Computed values

At the DFT-PBEsol level, a (11-20) slab of Au-Ag compound Au2Ag (#164) (7.2-Å-thick slab) shows a work function of 4.83 eV.
According to optB88-vdW, a Ga_{Sn} center in tin germanide SnGe (#166) (1 in every 14 substituted) (remark: doubtful: it includes the strain energy of another functional's geometry) has a substitution energy E_sub of 0.03 eV.
At the DFT-PBEsol level, the lanthanum copper nickel oxide La4CuNiO8 (#65) shows a volume per atom of 14.0 Å3/atom.
According to DFT-PBE, a (11-20) slab of tantalum lead selenide TaPbSe2 (#187) (6.8-Å-thick slab) (remark: doubtful: it includes the strain energy of another functional's geometry) has a surface formation energy of 0.83 J/m².
At the SCAN level, BrNSn2 (#31) (remark: doubtful: it includes the strain energy of another functional's geometry) shows a heat of formation of -0.18 eV per atom.
At the SevenNet-l3i5 (machine-learned potential) level, CIrS4 (#14) shows a shear modulus (VRH average) of 22.59 GPa and an E_VRH of 54.49 GPa.
At the PET-OMat-S (machine-learned potential) level, a neutral Va_{Sn} center in tin silicide SnSi3 (#51) (32-atom host supercell, Si-rich regime) shows a defect formation enthalpy ΔHf of 0.99 eV.
According to DFT-PBEsol, a (010) slab of indium gallium antimonide InGaSb2 (#8) (5.7-Å-thick slab) has a mean nearest-neighbour distance of 2.904 Å, a geometric slab thickness excluding atomic radii of 3.556 Å and a smallest interatomic separation of 2.865 Å.
At the DFT-PBEsol level, a neutral Va_{As} center (next to 4 In) in As2GaIn5P4 (#1) (24-atom supercell) shows an average outward displacement of the defect's nearest neighbors of -0.191 Å and a largest atomic shift in the host crystal of 0.502 Å.
According to HSEsol, a sheet of MoSeTe (P63mc) (1 layer) (remark: doubtful) has a valence band maximum below the vacuum level of 5.23 eV.
According to PET-OMat-S (machine-learned potential), GeNi2Si(100) surface (#31) (8.4-Å-thick slab) has a surface formation energy of 1.53 J/m².
At the DFT-r2SCAN level, a Sc_{Zr} center in Zr-Ag compound ZrAg (#166) (1 in every 16 substituted) shows an electronic density of states near the Fermi level (within about 0.4 eV) of 0.922 states/eV per atom.
According to DFT-PBEsol, a (110) slab of ruthenium zinc silicide Ru2ZnSi (#123) (6.2-Å-thick slab) has a mean nearest-neighbour distance of 2.488 Å, a geometric slab thickness excluding atomic radii of 4.290 Å and a smallest interatomic separation of 2.432 Å.
According to DFT-r2SCAN, the Ca-Pt-Ga compound CaPtGa (#62) has an a-axis lattice constant of 7.094 Å, a b-axis length of 4.419 Å, a c lattice constant of 7.579 Å, a density of 8.522 g/cc, a mean nearest-neighbour distance of 2.722 Å and a smallest interatomic separation of 2.595 Å. Experiment gives CaPtGa (Pnma) a = 7.184, b = 4.429, c = 7.595 Å (diffraction, on the paper's own axes).
According to DFT-PBEsol, Tl substituting for Hg (next to 4 Se) in Hg2Zn4Se5Te (P3m1) (16.7% Tl) (remark: doubtful: the moment doesn't fit the electron count, so bands are partly filled on this k-mesh) has a theoretical HOMO-LUMO gap of 0.000 eV.
According to DFT (LDA), CCaN2 (#166) has a theoretical Eg^dir of 4.093 eV.
According to RPBE, a Se_{N} center in Ga4NP3 (#215) (1 in every 4 substituted) has an electronic density of states near the Fermi level (within about 0.4 eV) of 0.082 states/eV per atom.
According to HSE06@PBE, a (010)-oriented film of zirconium oxide ZrO2 (~8 Å thick, outermost Zr replaced by Sn) has a conduction band minimum below the vacuum level of 3.92 eV.
According to DFT-PBEsol, vanadium incorporated on the Mo sublattice in hafnium molybdenum nitride HfMoN2 (#187) (doped with 11.1% vanadium) has an a-axis lattice constant of 2.969 Å, a c lattice constant of 5.489 Å, an average distance from the dopant site to its 6 nearest neighbors of 2.127 Å and a change in cell volume per atom of -0.680 %.
At the DFT-PBEsol level, a N_{O} center (next to 3 Cd and 1 Sn) in cadmium tin oxide CdSnO3 (#12) (doped with 8.33% nitrogen) shows an a-axis lattice constant of 12.12 Å, a b-axis length of 3.271 Å, a c lattice constant of 7.378 Å, an average distance from the dopant site to its 4 nearest neighbors of 2.202 Å and a change in cell volume per atom of 0.930 %.
According to DFT-PBEsol, the (11-20) surface of MoP (P-6m2) (6.4 Å film) has a work function of 4.61 eV.
At the HSE06@PBE level, In2O7Si2(110) surface (#12) (15.6-Å-thick slab) shows a theoretical VBM–CBM gap of 4.20 eV.
According to DFT-PBE, Si(001) surface (H-terminated 6.8 Å slab) (remark: doubtful: it includes the strain energy of another functional's geometry) has a surface energy referenced to the bulk and molecular H2 of 0.497 J/m².
At the DFT-PBEsol level, MnFe4B2Si (I4/mcm) shows an electronic density of states near the Fermi level (within about 0.4 eV) of 0.886 states/eV per atom, a spin polarization around the Fermi energy of -20.67 % and a maximum local spin moment of 1.918 μB.